Within DFT (LDA), Re on the Si site (Re_Si) in tetragonal SiS2 (1/8 substitution) is found to have a total magnetization of the cell of 1 Bohr magnetons and a highest spin moment of any atom of 0.562 Bohr magnetons.
A neutral Se-on-Sn antisite (Se_Sn) (next to 2 S, 2 Se and 2 Te) in Sn2SSeTe2 (space group C2/m) (36-atom supercell) was studied in r²SCAN+SOC, where its D(E) averaged from about 0.4 eV below to about 0.4 eV above EF equals 0.223 states/eV per atom.
Within DFT (PBEsol), a (110)-oriented Ta4Rh5In surface (space group P4/mmm) (t_film = 4.1 Å) is found to have a surface energy γ of 2.4 J m-2.
Measurements on VRh (P4/mmm) find a volume of 13.58 Å³/atom (diffraction). Within r²SCAN+SOC, VRh (space group Cmmm) is found to have a volume of 13 Å^3/atom.